When ZnPdAg3 [Cm] is calculated with DFT (r2SCAN), the volume is 16.1 Å³/atom. We ran hybrid DFT (HSE06) on GdCo2Ge2 [No. 139] (remark: not the ground state; doubtful: the cells may be in different spin or electronic states, so their differences needn't come from the stated change) and found that its volume is 16.3 Å³/atom. We ran DFT-PBEsol on cubic ZnHg<sub>2</sub>La [Fm-3m] and found that its volume is 23.2 Å³/atom. We ran SevenNet-l3i5+D3(BJ) (machine-learned potential) on monoclinic C<sub>3</sub>H<sub>8</sub>ClNO<sub>4</sub> [P2<sub>1</sub>/c] (external pressure of 1 GPa) and found that its volume is 8.5 Å³/atom. As measured, C3H8ClNO4 (P21/c) at ambient pressure has a volume of 9.71 Å³/atom (293 K, diffraction). When hexagonal Au<sub>2</sub>Sb<sub>3</sub> [P6<sub>3</sub>/mmc] is calculated with mBEEF, the volume is 24.2 Å³/atom. We ran SG4 on orthorhombic Pt<sub>5</sub>IrWTa [Amm2] and found that its volume is 15.1 Å³/atom. When rhombohedral InSc<sub>2</sub>S [R-3m] is calculated with hybrid DFT (HSE06), the volume is 20.8 Å³/atom. When hexagonal ScYCSe [P6<sub>3</sub>mc] is calculated with DFT-PBEsol, the volume is 17.7 Å³/atom.